Calculated properties

InS (indium monosulfide) [P63/mmc, No. 194] / PBE+D3(BJ) / formation energy -0.6 eV/atom [measured: InS (Pnnm): formation enthalpy = -33 kcal/mol (298 K)]
InGaS2 [R3m, No. 160] / PET-OMat-S+D3(BJ) (machine-learned potential) / formation energy -0.6 eV/atom
TiGe [P4/nmm, No. 129] / MACE-MPA-0 (machine-learned potential) / formation energy -0.4 eV/atom
HfIrSi2 [Pmma] / PBEsol (remark: doubtful: it includes the strain energy of another functional's geometry) / formation energy -0.6 eV/atom
HfZrB2 [P4/mmm] / PBE / formation energy -0.4 eV/atom
ScAlN2 [P-6m2, No. 187] / r2SCAN+rVV10 / formation energy -1.7 eV/atom
CrWVO6 [P-421m, No. 113] / r2SCAN (remark: doubtful: it includes the strain energy of another functional's geometry) / formation energy -2.4 eV/atom
WMoN2 [P3m1] / revPBE (remark: doubtful: it includes the strain energy of another functional's geometry) / formation energy -0.4 eV/atom
Fe3Co6GeSi2 [P-3m1, No. 164] / MACE-MPA-0 (machine-learned potential) / formation energy -0.3 eV/atom
Sn2AsPCl2, free-standing 2D crystal / PBEsol+D3(BJ) (remark: doubtful: it includes the strain energy of another functional's geometry) / formation energy -0.3 eV/atom
InGa3Al2N6 [Cm, No. 8] / r2SCAN / formation energy -0.8 eV/atom
Cu3PS4 (copper thiophosphate) [P21, No. 4] / WC (remark: doubtful: it includes the strain energy of another functional's geometry) / formation energy -0.2 eV/atom
InBAl2N4 [Pm, No. 6] / PET-OMat-S (machine-learned potential) / formation energy -0.7 eV/atom
MnFeCr4S8 [F-43m, No. 216] / PBE (remark: not the ground state; doubtful: it includes the strain energy of another functional's geometry) / formation energy -0.6 eV/atom
In3AlN4 [P3m1, No. 156] / r2SCAN / formation energy -0.4 eV/atom
ZrTiN2 [P-6m2, No. 187] / PBE / formation energy -1.3 eV/atom
Sc2AgSn [F-43m, No. 216] / PBE / formation energy -0.1 eV/atom
Sn4C9Si3 [P3m1, No. 156] / PBEsol / formation energy 0.8 eV/atom
HgMg7S6Se2 [Cm] / r2SCAN (remark: doubtful: it includes the strain energy of another functional's geometry) / formation energy -1.4 eV/atom
Sn2NbSe3Te3 [P3m1, No. 156] / optB88-vdW / formation energy -0.3 eV/atom
fluorite-type platinum dialuminide [Fm-3m, No. 225] / PBE / formation energy -0.9 eV/atom [measured: formation enthalpy = -252 kJ/mol (quoted from the de Boer and Pretorius compilations)]
In2CS [R3m, No. 160] / PBEsol / formation energy 0.3 eV/atom
Fe6CoPt [P4/mmm, No. 123] / PBE (remark: doubtful: it includes the strain energy of another functional's geometry) / formation energy -0.1 eV/atom
LuAl2GaO6 [R3, No. 146] / rSCAN (remark: doubtful: it includes the strain energy of another functional's geometry) / formation energy -3.1 eV/atom